{"formula": "monoclinic CaZrGeO₅", "sg": "C2/c", "case": "-1.6% biaxial strain parallel to (001)", "xc": "r2SCAN+SOC", "strain-induced change in total energy [meV/atom]": 4.688, "average in-plane normal stress (+ tensile, − compressive) [GPa]": -3.574}
{"formula": "tetragonal CsLiTe", "sg": "P4/nmm", "xc": "DFT (PBEsol)", "remark": "without LO-TO splitting", "highest optical phonon frequency at Γ [1/cm]": 312}
{"formula": "Pb3HgSTe3", "sg": "Pm", "xc": "HSE06 hybrid DFT", "cell volume per atom [Å³/atom]": 38.1}
{"formula": "Fe6Ga2C", "sg": "P4/mmm", "xc": "MACE-MPA-0 (machine-learned potential)", "cell volume per atom [Å³/atom]": 11.3}
{"formula": "monoclinic In₃AlP₂Sb₂", "sg": "Pm", "xc": "DFT (PBEsol)", "mean density of states in a window of roughly ±0.4 eV centred on EF [states/eV per atom]": 0.030, "G_Hill [GPa]": 27.46, "aggregate Young's modulus Y (VRH) [GPa]": 70.73, "Poisson's ratio from the Hill-averaged bulk and shear moduli": 0.288, "empirically estimated Vickers hardness [GPa]": 4.146, "aggregate compressional wave velocity VP [km/s]": 4.291}
{"formula": "monoclinic Pb₄SSe₂Te", "sg": "P2/m", "case": "-1.6% biaxial strain parallel to (001)", "xc": "HSE06 hybrid DFT", "computed direct band gap [eV]": 0.511}
{"formula": "triclinic HfTiSn₂S₄Se₄", "sg": "P1", "xc": "SevenNet-l3i5 (machine-learned potential)", "remark": "doubtful: it includes the strain energy of another functional's geometry", "mixing energy relative to TiSnS₂Se₂ and HfSnS₂Se₂ in the Cm structure [meV/atom]": 3.128}
{"formula": "Fe2In3", "sg": "P-3m1", "xc": "HSE06 hybrid DFT", "lowest Γ-point phonon frequency excluding acoustic modes (imaginary reported as negative) [1/cm]": 60.16}
{"formula": "In2Te2BrI", "sg": "Cm", "xc": "optPBE-vdW", "cell volume per atom [Å³/atom]": 39.8}
{"formula": "monoclinic MgZnSeTe", "sg": "Cc", "xc": "DFT-LDA", "formation energy per atom [eV per atom]": -0.77}
{"formula": "rhombohedral Ca₄As₂ClI", "sg": "R-3m", "xc": "PET-OMat-S (machine-learned potential)", "formation energy per atom [eV per atom]": -1.58}
{"formula": "monoclinic HfTiSnPtSe₈", "sg": "P2/m", "xc": "rVV10", "bulk modulus B [GPa]": 38}
{"formula": "monoclinic K₃GeSe₃", "sg": "C2/m", "case": "-3.6% (010) biaxial strain, out-of-plane dimension fixed", "xc": "r2SCAN meta-GGA", "remark": "without LO-TO splitting", "highest optical phonon frequency at Γ [1/cm]": 309}
{"formula": "tiemannite (HgSe)", "case": "-1% biaxial strain parallel to (111)", "xc": "r2SCAN meta-GGA", "remark": "without LO-TO splitting", "highest optical phonon frequency at Γ [1/cm]": 120, "measured": "unstrained HgSe (F-43m): highest zone-centre phonon 133 cm⁻¹ (90 K, Raman scattering)"}
{"formula": "B2 CoFe", "sg": "Pm-3m", "case": "+2.4% biaxial strain parallel to (110)", "xc": "PBEsol+DMFT", "maximum dynamically screened moment of a d shell in the paramagnetic state [Bohr magnetons]": 2.464, "maximum short-time (τ = 0) d-shell moment [Bohr magnetons]": 2.713}
{"formula": "cubic HfTaNbIr", "sg": "F-43m", "xc": "PET-OMAD-S (machine-learned potential)", "aggregate compressional wave velocity VP [km/s]": 4.400, "aggregate shear-wave velocity VS [km/s]": 2.264, "Debye temperature from elastic constants [K]": 293.6}
{"formula": "Mg2SnPbPAs3", "sg": "P1", "xc": "PET-OMAD-S (machine-learned potential)", "lowest Γ-point phonon frequency excluding acoustic modes (imaginary reported as negative) [1/cm]": 51.78}
{"formula": "trigonal ZrSi₂O₆", "sg": "P-31m", "xc": "DFT (PBEsol)", "electron band mass [m₀]": 0.99}
{"formula": "trigonal Sn₂ZrS₃Te₃", "sg": "P3m1", "xc": "r2SCAN+rVV10", "mean density of states in a window of roughly ±0.2 eV centred on EF [states/eV per atom]": 0.206}
{"formula": "Cu3Au-type Mn₃Ge", "case": "+2.4% axial strain along [001] at fixed cross-section", "xc": "r2SCAN+SOC", "magnetic moment [μ_B/atom]": 2.38, "measured": "unstrained Mn3Ge (D0_22, I4/mmm): saturation moment per atom 0.23 μB (298 K, composition Mn3.4Ge)"}
{"formula": "Sr2V2O7", "sg": "C2/m", "xc": "BLYP", "remark": "doubtful: it includes the strain energy of another functional's geometry", "formation energy per atom [eV per atom]": -2.98}
{"formula": "davemaoite (CaSiO₃)", "sg": "Pm-3m", "xc": "r2SCAN50", "computed direct band gap [eV]": 11.39}
{"formula": "orthorhombic ZnSiN₂", "sg": "Pna2₁", "case": "+1% biaxial strain parallel to (001)", "xc": "r2SCAN+D3(BJ)", "strain-induced change in total energy [meV/atom]": 3.043, "average in-plane normal stress (+ tensile, − compressive) [GPa]": 4.717}
{"formula": "tetragonal In₂SnS", "sg": "I-42d", "case": "+1.5% (001) biaxial strain, out-of-plane dimension fixed", "xc": "r2SCAN meta-GGA", "remark": "without LO-TO splitting", "highest optical phonon frequency at Γ [1/cm]": 211}
{"formula": "cubic Ba₂ZnSeO₆", "sg": "Fm-3m", "xc": "PET-MAD-S 1.6+D3(BJ) (machine-learned potential)", "cell volume per atom [Å³/atom]": 12.5}
{"formula": "triclinic Hf₂Te₂SeS₇", "sg": "P1", "xc": "r2SCAN+D3(BJ)", "hole effective mass mh* harmonically averaged over directions [m₀]": 0.255, "max. Γ phonon freq. (computed cell) [1/cm]": 323.2, "mixing energy relative to HfTeSe₄ and HfTeS₄ in the C2/m structure [meV/atom]": -5.120}
{"formula": "tetragonal Tl₄BiSb₃", "sg": "I4/mmm", "xc": "r2SCAN+D3(BJ)", "remark": "doubtful: it relaxed to a cell whose proportions differ from the given one's by over 8%; without LO-TO splitting", "highest optical phonon frequency at Γ [1/cm]": 91}
{"formula": "trigonal MgCd₃S₂Te₂", "sg": "P3m1", "xc": "HSE06 hybrid DFT", "formation energy per atom [eV per atom]": -0.75}
{"formula": "tetragonal In₄GeSb₂Te", "sg": "I-42m", "xc": "DFT-LDA", "cell volume per atom [Å³/atom]": 32.0}
{"formula": "trigonal Ga₄N₃As", "sg": "P3m1", "xc": "HSE06 hybrid DFT", "mean density of states in a window of roughly ±0.2 eV centred on EF [states/eV per atom]": 0.042}
{"formula": "trigonal PtPbBiO₆", "sg": "P312", "case": "+1.2% biaxial strain parallel to (0001)", "xc": "SevenNet-0 (machine-learned potential)", "lowest Γ-point phonon frequency excluding acoustic modes (imaginary reported as negative) [1/cm]": 59.76}
{"formula": "rhombohedral Sr₂Rh₃Al", "sg": "R-3m", "xc": "r2SCAN meta-GGA", "mean density of states in a window of roughly ±0.2 eV centred on EF [states/eV per atom]": 0.413, "direction-averaged Drude plasma frequency [eV]": 3.821, "unscreened plasma energy in the basal plane [eV]": 3.730, "Drude plasma energy ħω_p along the c axis [eV]": 3.996, "orientationally averaged ρλ figure of merit [10⁻¹⁶ Ω m²]": 18.32, "ab-plane ρ × λ [10⁻¹⁶ Ω m²]": 18.57}